First-principles data

We ran PBEsol on an isolated sheet of Br2NiO2Ti and found that its largest local magnetic moment (spin contribution) is 1.404 μB.
We ran PBE on FePd2Pt3 (Pmmm, no. 47) and found that its largest local magnetic moment (spin contribution) is 3.096 μB.
When Bi2MnSe2Te2 (R3m, no. 160) (+2% biaxial strain in the (0001) plane) is calculated with PBE+D3(BJ), the largest local magnetic moment (spin contribution) is 4.231 μB, the strain energy per atom is 5.095 meV/atom and the mean in-plane stress (negative in compression) is 1.465 GPa.
When olivine FePO4 (Pnma) is calculated with rSCAN (remark: not the ground state), the largest local magnetic moment (spin contribution) is 4.181 μB. In the lab, FePO4 (Pnma) shows an ordered moment of 4.15 μB (for Fe, at 2 K, by neutron diffraction, on a powder).
We ran PBEsol on manganese sulfide (Cmc21, no. 36) and found that its largest local magnetic moment (spin contribution) is 3.776 μB. As measured, MnS (α, Fm-3m) has an ordered moment of 5 μB (for Mn, low temperature, neutron diffraction).
We ran PBE+U on CrF7MgNa2 (Imma, no. 74) and found that its largest local magnetic moment (spin contribution) is 2.920 μB.
We ran LDA on MgMnO2 (C2/m, no. 12) and found that its largest local magnetic moment (spin contribution) is 4.277 μB.
We ran PBE+U on In6Cr2PtO8 (R-3m) and found that its largest local magnetic moment (spin contribution) is 2.920 μB.
We ran r2SCAN on VCo2AlO6 (R3) and found that its largest local magnetic moment (spin contribution) is 2.461 μB.
When O'3-sodium nickel oxide (C2/m, no. 12) is calculated with r2SCAN, the largest local magnetic moment (spin contribution) is 0.864 μB. In the lab, it shows an ordered moment of 1 μB (monoclinic Jahn-Teller distorted layered structure, powder, for Ni, neutron diffraction).
When Ba2FeNbO6 (P4/mmm) is calculated with HSE06 (remark: not the ground state), the largest local magnetic moment (spin contribution) is 4.231 μB.
When Zn6MnO8 (Fm-3m) is calculated with PBE0, the largest local magnetic moment (spin contribution) is 2.961 μB.
When chromium tantalate (Cmmm, no. 65) (-1% biaxial strain in the (001) plane) is calculated with HSE06, the largest local magnetic moment (spin contribution) is 2.874 μB.
We ran PBE on C6Co22In (F-43m, no. 216) and found that its largest local magnetic moment (spin contribution) is 2.000 μB.
When a sheet of MnFeBr4 (+2% uniaxial strain in its plane, at right angles to a shortest lattice vector) is calculated with r2SCAN, the largest local magnetic moment (spin contribution) is 4.472 μB.
We ran r2SCAN on Mn6O8Pb (Fm-3m, no. 225) and found that its largest local magnetic moment (spin contribution) is 4.150 μB.
We ran PBE+U on SrNiGe2O6 (C2/c) and found that its largest local magnetic moment (spin contribution) is 1.810 μB.
We ran PBE on Cu3Mn2Ni3 (P-4m2, no. 115) and found that its largest local magnetic moment (spin contribution) is 3.590 μB.
When Ca3Cr4Ga4 (I-43m, no. 217) is calculated with PBE, the largest local magnetic moment (spin contribution) is 0.000 μB.
We ran HSE06 on potassium nickel trifluoride (P4/mmm, no. 123) (at 1.5 GPa) and found that its largest local magnetic moment (spin contribution) is 1.798 μB. Measurements on KNiF3 (cubic, Pm-3m) at ambient pressure find an ordered moment of 2.2 μB (for Ni, 4.2 K).
When Co2FO6Ta2 (Fd-3m, no. 227) is calculated with r2SCAN, the largest local magnetic moment (spin contribution) is 2.650 μB.
We ran PBE+U on Sr3Cr2O5F2 (I4/mmm) and found that its largest local magnetic moment (spin contribution) is 2.850 μB.
When F5Fe4O3 (Cmcm, no. 63) is calculated with PBE+U, the largest local magnetic moment (spin contribution) is 4.300 μB.
When AsBaMnP (I4/mmm, no. 139) (+0.8% biaxial strain in the (110) plane) is calculated with PBEsol, the largest local magnetic moment (spin contribution) is 2.864 μB and the mean in-plane stress (negative in compression) is 1.090 GPa.